Computed values

Compound	Space group	System	Functional	Remark	Result	experiment
NiSe	R3m	-	LDA	-	density of states within about 0.4 eV of the Fermi level 0.550 states/eV per atom	-
CdZn2Te3	I-4m2	(100) surface, 6.6 Å film	PBEsol	-	mean distance to the nearest neighbour 2.632 Å; distance between the film's outermost nuclei 4.888 Å; shortest distance between two atoms 2.587 Å	-
CsCl-type LiAg(110)	Pm-3m, cubic	11.1 Å thick layer	PBEsol	doubtful: it includes the strain energy of another functional's geometry	surface energy 0.74 J/m2	-
rock-salt BaSe	Fm-3m	-	PBE	-	formation energy -2.06 eV/atom	formation enthalpy -89 kcal/mol (298.15 K)
yttrium scandium gallium nitride Y2ScGaN4	R3m, rhombohedral	(11-20) slab, 4.9 Å thick layer	PBEsol	-	surface energy 2.04 J/m2	-
Ge4SSeTe2	Pm, monoclinic	-	rev-vdW-DF2	-	mean spacing of the layers 11.37 Å	-
Cd2HgS3	I-4m2	under +1% of biaxial strain in the (001) plane	PBEsol	-	lattice constant a 4.186 Å; lattice constant c 17.22 Å	-
vanadium tin sulfide VSnS4	P2/m, monoclinic	atomically thin sheet, 1 monolayer	LDA	-	density of states within about 0.2 eV of the Fermi level 0.467 states/eV per atom; spin polarisation near the Fermi level 41.41 %; largest spin moment on one atom 0.656 μB	-
Ti2CN(11-20)	R-3m, rhombohedral	9.0 Å thick layer	PBEsol	-	density of states within about 0.2 eV of the Fermi level 0.436 states/eV per atom	-
fluorite-type PtAl2	-	neutral Al vacancy, 24-site supercell	r2SCAN	-	density of states within about 0.4 eV of the Fermi level 0.400 states/eV per atom	-
Sb2SSeTe	R3m, rhombohedral	atomically thin sheet, layer count 2	PET-MAD-S 1.6+D3(BJ) (machine-learned potential)	-	cleavage energy 0.36 J/m2	-
Ni	Im-3m	-	PBEsol	-	volume 10.4 Å³/atom	Ni (Fm-3m): volume 10.94 Å³/atom (293 K, diffraction)
AgO4I	I-42m, tetragonal	Se dopant on an I site, 1 of 4 replaced	r2SCAN+D3(BJ)	-	lattice constant a 5.059 Å; change in volume per atom -3.945 %	-
molybdenum selenide MoSe2	P63/mmc, hexagonal	W dopant on a Mo site, 1-in-8 doping, with -3% equibiaxial strain parallel to (0001)	PBE+D3(BJ)	-	lattice constant a 3.180 Å; lattice constant c 12.88 Å; mean distance from the doped site to its 6 nearest neighbours 2.514 Å; change in volume per atom 0.065 %	-
layered hexagonal AlN	P63/mmc	(11-20) surface, 13.2 Å film	PBEsol	-	surface energy 2.15 J/m2	-
Ba2Sr2Hf3ZrO12	P-1, triclinic	-	PBE	-	energy of mixing from BaSrHf2O6 and BaSrZr2O6 in the Cmcm structure 0.245 meV/atom	-
Janus SnSSe	P3m1, trigonal	neutral Sn self-interstitial, in-plane strain: +0.8% biaxial, plane: (0001), cell size: 27 atoms, μi = μi(pure element)	LDA	doubtful: it includes the strain energy of another functional's geometry	formation energy 0.29 eV	-
Ni2P2Se5S	-	atomically thin sheet	PBE	not the ground state	mean distance to the nearest neighbour 2.242 Å; height between the outermost atoms 3.186 Å; lattice constant a 6.101 Å; lattice constant b 10.64 Å; mean distance from S to its nearest neighbour 2.073 Å; mean distance from Se to its nearest neighbour 2.240 Å	-
CoNiGeSi	Pmc21	(010) surface, 17.8 Å film	PET-OMat-S (machine-learned potential)	-	surface energy 1.88 J/m2	-
reidite (ZrSiO4)	-	(001) slab, 7.8 Å thick layer	HSE06@PBE	-	electron affinity 2.42 eV	-
epsilon-Cu3Sn	Pmmn, orthorhombic	-	PBEsol	-	formation energy -0.02 eV/atom	formation enthalpy -32.8 kJ/mol (orthorhombic Cu3Ti type)
trigonal Ti2C	R-3m, rhombohedral	-	LDA	doubtful: it includes the strain energy of another functional's geometry	formation energy -0.69 eV/atom	-
marcasite-type OsP2(010)	-	8.8 Å thick layer	LDA	-	electron affinity 5.35 eV	-
titanium vanadium oxide TiV3O8	Immm, orthorhombic	(001) slab, 9.8 Å thick layer	SevenNet-0 (machine-learned potential)	-	surface energy 0.49 J/m2	-
magnesium cadmium telluride MgCdTe2	R3m, rhombohedral	(11-20) slab, 11.6 Å thick layer	r2SCAN+rVV10	-	electron affinity 3.67 eV	-
barium zirconium titanium oxide Ba2ZrTiO6	P4mm, tetragonal	neutral Ba antisite on the Zr site, 40-site supercell	LDA	doubtful: the moment doesn't fit the electron count, so bands are partly filled on this k-mesh	net spin moment of the cell 0.613 μB; largest spin moment on one atom 0.073 μB	-
Mo2S3Se	P21/m, monoclinic	atomically thin sheet, layer count 2	HSE06	-	calculated smallest direct gap 2.022 eV	-
Mg2SSe	P-4m2, tetragonal	As dopant on a Se site, 1 of 8 replaced	r2SCAN	-	net spin moment of the cell 0.999 μB; largest spin moment on one atom 0.315 μB	-
barium copper oxide BaCuO2	Cmcm, orthorhombic	(001) slab, 6.0 Å thick layer	r2SCAN	-	mean distance to the nearest neighbour 2.062 Å; distance between the film's outermost nuclei 4.005 Å; shortest distance between two atoms 1.848 Å	-
Pt-Cu compound PtCu2	P21/m, monoclinic	(010) slab, 5.4 Å thick layer	r2SCAN	-	mean distance to the nearest neighbour 2.501 Å; distance between the film's outermost nuclei 3.946 Å; shortest distance between two atoms 2.481 Å	-
Al2SeS	P-6m2, hexagonal	-	HSE06	-	calculated widest gap near the Fermi level 1.878 eV; calculated gap between filled and empty levels 1.878 eV	-
rubidium lithium iron fluoride Rb2LiFeF6	P-3m1, trigonal	(11-20) slab, 12.1 Å thick layer	PBE	-	electron affinity 4.68 eV	-